{"compound": "GaInAsSb on InAs at +0.6% strain, cation first", "method": "Our DFT code (r2SCAN)", "remark": "positive if it keeps its carrier in the second material", "valence band edge offset [eV]": -0.351, "CB offset [eV]": 0.131}
{"compound": "tetragonal ScBaGe", "space_group": "P4/nmm", "method": "DFT (PBE)", "net magnetization [μB per atom]": 0.18}
{"compound": "rhombohedral HfLaN₂", "space_group": "R-3m", "method": "DFT (r2SCAN)", "elongation of the equilibrium crystal habit": 1.05, "flatness of the crystal's equilibrium form": 1, "dominant facet family's share of the equilibrium crystal shape (ECS) area [%]": 93, "mean surface energy of the equilibrium morphology [J/m^2]": 1.12, "formation energy of a 5 nm nanoparticle [eV per atom]": -1.632, "sphericity of the Wulff shape": 0.83}
{"compound": "AlIn3As2Sb2 on InAs at −0.5% strain, cation first", "method": "DFT (PBEsol)", "abs(ε_barrier) [%]": 2.41}
{"compound": "Sb/As-terminated Ge(111) (Sb:As = 2:1, ε = +0.7%)", "method": "DFT (PBEsol)", "grafting reaction energy [eV per site]": -0.389}
{"compound": "Zn2GaSe3Br", "space_group": "P1", "method": "r2SCAN+rVV10", "atomic volume [Å³/atom]": 24.4}
{"compound": "LiDySe2", "space_group": "R-3m", "method": "DFT (r2SCAN)", "atomic volume [Å³/atom]": 23.1}
{"compound": "orthorhombic NiBaSi", "space_group": "Pnma", "method": "DFT (r2SCAN)", "density ρ [g/cc]": 5.02, "E_hull (compound itself excluded from the hull) [meV per atom]": 6, "cohesive energy (E_coh) [eV per atom]": 4.30, "DOS at EF [per eV per atom]": 0.64}
{"compound": "SiH3I", "method": "Quantum ESPRESSO (B86bPBE-XDM)", "E_latt [kJ mol⁻¹]": 47.8, "molar volume V/n [cm³/mol]": 53.3}
{"compound": "LuInS3", "space_group": "R-3", "system": "P on S's site", "method": "the study of a defect (r2SCAN, against HSE06's band edges)", "defect formation energy at mid-gap under the most favorable growth conditions [eV]": 1.79, "E_peak of the acceptor emission [eV]": 1.00, "classical capture barrier height in the configuration coordinate diagram [eV]": 0.51}
{"compound": "Si: silicon with 2 C and 1 O added, and 2 Si removed, structure 2c3c21", "method": "Our DFT code (PBEsol)", "total energy change from the initial state [eV]": -0.55}
{"compound": "rhombohedral ordered Na₀.₂Li₀.₈Cl", "space_group": "R-3m", "method": "DFT (r2SCAN)", "formation energy per atom [eV per atom]": -2.07}
{"compound": "threefold F in HfO2, 4.6 nm on 1.6 nm of SiO2 with a dipole of +0.2 V", "method": "HSE06 trap levels in multiphonon rate equations with Poisson's equation", "log10 of the gate threshold voltage drift in mV": -0.0830}
{"compound": "cation-first InP/InAs interface with InAs under +0% strain", "method": "DFT (PBEsol)", "abs(ε_barrier) [%]": 3.56}
{"compound": "TlOF", "space_group": "Pbcm", "method": "r2SCAN+rVV10", "net magnetization [μB per atom]": 0.00}
{"compound": "aluminum-doped 4H-SiC with a doping concentration of 10^20.4 cm⁻³, grown at 2200 °C, an anion share of 1 and a hydrogen pressure of 10^−1 bar", "method": "VASP (PBEsol)", "remark": "hydrogen from H2 or its compound with the anion, whichever gives it the lower chemical potential", "log₁₀ of the free-hole density nh in cm⁻³": 20.40, "acceptor depth [eV]": 0.160, "supersaturation in energy terms [eV]": -0.298}
{"compound": "trigonal PtBaRaK", "space_group": "P3m1", "method": "r2SCAN+rVV10", "formation energy per atom [eV per atom]": -0.47}
{"compound": "rhombohedral potassium hexafluoroarsenate(V)", "space_group": "R-3", "method": "DFT (r2SCAN)", "density ρ [g/cc]": 3.43, "E_hull (compound itself excluded from the hull) [meV per atom]": -243, "cohesive energy (E_coh) [eV per atom]": 3.77}
{"compound": "gallium-doped silicon grown at 900 °C with a dopant concentration of 10^20.25 cm⁻³", "method": "VASP (PBEsol)", "log₁₀ of the free-hole density nh in cm⁻³": 20.25, "log10 of the compensating charge concentration in cm⁻³": 14.42}
{"compound": "Y2H3S", "space_group": "P4/nmm", "method": "r2SCAN+rVV10", "atomic volume [Å³/atom]": 13.4}
{"compound": "threefold vacancy beside Y in HfO2 at Δμ(O) = −3.9 eV", "method": "hybrid DFT (HSE06)", "remark": "Fermi level 2 eV below the conduction edge", "ΔE_form [eV]": 2.24}
{"compound": "orthorhombic lead aluminate", "space_group": "Ama2", "method": "r2SCAN, averaged at 300 K", "avg. mh* [m_0]": 2.78}
{"compound": "Pd(111) surface under −1.7% strain at 180 °C", "method": "RPBE harmonic vibrations", "metal–CO stretching frequency for on-top CO [cm-1]": 442}
{"compound": "tetragonal Co₄HfBaP₄", "space_group": "P4/mmm", "method": "DFT (r2SCAN)", "remark": "the magnetic order is undecided", "net magnetization [μB per atom]": 0.00}
{"compound": "cubic YOF", "space_group": "F-43m", "method": "DFT (r2SCAN)", "formation energy per atom [eV per atom]": -4.16, "experimental value": "YOF (R-3m): formation enthalpy = -1235 kJ/mol, or -4.266 eV/atom (powder, 298 K, oxide melt drop solution calorimetry)"}
{"compound": "Sr4PdO6", "space_group": "R-3c", "method": "DFT (r2SCAN)", "atomic volume [Å³/atom]": 14.8}
{"compound": "Ga2AsSb", "method": "DFT (PBEsol)", "mixing energy relative to the binary end members [meV per atom]": 31.5}
{"compound": "monoclinic LaKSiS₄", "space_group": "P2₁", "method": "r2SCAN+rVV10", "net magnetization [μB per atom]": 0.00}
{"compound": "hexagonal NbTiB₄", "space_group": "P6/mmm", "method": "DFT (r2SCAN)", "atomic volume [Å³/atom]": 8.9}
{"compound": "hexagonal SnAlBa₃F₅", "space_group": "P6₃mc", "method": "DFT (r2SCAN)", "calculated bandgap energy [eV]": 0.95}
{"compound": "trigonal Al₂Ti₄CN", "space_group": "P-3m1", "method": "DFT (r2SCAN)", "net magnetization [μB per atom]": 0.00}
{"compound": "GeNbS", "space_group": "P4/nmm", "method": "r2SCAN+rVV10", "formation energy per atom [eV per atom]": -0.66}